First-principles data

GGA-PBEsol predicts that MgCdZnTe₃ in Cm, monoclinic (remark: without LO-TO splitting) has a highest phonon wavenumber at q = 0 (without LO–TO splitting) of 255 cm^-1.
LDA predicts that rock-salt CaO in Fm-3m (+1.6% uniaxial strain along [110]) (remark: without LO-TO splitting) has a highest phonon wavenumber at q = 0 (without LO–TO splitting) of 300 cm^-1. Experimentally, unstrained CaO (Fm-3m) has a highest zone-centre phonon of 295 cm⁻¹ (infrared dielectric response).
PET-OMat-S (machine-learned potential) predicts that monoclinic Cu₂GeS₃ (biaxial ε∥ = +1%, (010) plane) (remark: without LO-TO splitting) has a highest phonon wavenumber at q = 0 (without LO–TO splitting) of 368 cm^-1.
r²SCAN predicts that CoInO4 in P21/c (remark: without LO-TO splitting) has a highest phonon wavenumber at q = 0 (without LO–TO splitting) of 698 cm^-1.
HSE06 predicts that HfCuGe in P6₃/mmc, hexagonal (remark: without LO-TO splitting) has a highest phonon wavenumber at q = 0 (without LO–TO splitting) of 265 cm^-1.
r²SCAN predicts that V₄RhAu₃ in I4/mmm, tetragonal (remark: doubtful: the cells may be in different spin or electronic states, so their differences needn't come from the stated change; without LO-TO splitting) has a highest phonon wavenumber at q = 0 (without LO–TO splitting) of 253 cm^-1.
HSE06+D3(BJ) predicts that LiSO₃F in C2/m, monoclinic (remark: without LO-TO splitting) has a highest phonon wavenumber at q = 0 (without LO–TO splitting) of 1370 cm^-1.
rVV10 predicts that CH₂N₄ in P1, triclinic (at a pressure of 2 GPa) (remark: without LO-TO splitting) has a highest phonon wavenumber at q = 0 (without LO–TO splitting) of 3242 cm^-1.
Stillinger-Weber (force field) gives Cd₂ZnTe₃ in P3m1, trigonal (biaxial ε∥ = -0.5%, (0001) plane) (remark: without LO-TO splitting) a highest phonon wavenumber at q = 0 (without LO–TO splitting) of 264 cm^-1.
PET-OMAD-S (machine-learned potential) gives TaV3CN in Imm2 (remark: without LO-TO splitting) a highest phonon wavenumber at q = 0 (without LO–TO splitting) of 788 cm^-1.
r²SCAN gives SrCuBi in P6̄m2, hexagonal (remark: without LO-TO splitting) a highest phonon wavenumber at q = 0 (without LO–TO splitting) of 168 cm^-1.
LDA predicts that Li₄CuNI₂ in Immm, orthorhombic (remark: without LO-TO splitting) has a highest phonon wavenumber at q = 0 (without LO–TO splitting) of 682 cm^-1.
r²SCAN gives Zn₅Se₄Te in I4̄m2, tetragonal (under biaxial strain of +2% in the (100) plane, other dimensions fixed) (remark: without LO-TO splitting) a highest phonon wavenumber at q = 0 (without LO–TO splitting) of 225 cm^-1.
r²SCAN gives Cs₂Na₂SeIBr in I4mm, tetragonal (remark: without LO-TO splitting) a highest phonon wavenumber at q = 0 (without LO–TO splitting) of 277 cm^-1.
GGA-PBEsol predicts that Pd₂Ni₂GeSi in P4mm, tetragonal (remark: without LO-TO splitting) has a highest phonon wavenumber at q = 0 (without LO–TO splitting) of 415 cm^-1.
PET-OMAD-S+D3(BJ) (machine-learned potential) gives tetradymite-type Sb₂SeTe₂ (under +4.5% shear between [11̄00] and [0001]) (remark: without LO-TO splitting) a highest phonon wavenumber at q = 0 (without LO–TO splitting) of 176 cm^-1. As measured, unstrained Sb2SeTe2 (rhombohedral tetradymite-type, R-3m) has a highest zone-centre phonon of 168 cm⁻¹ (300 K, polarised micro-Raman).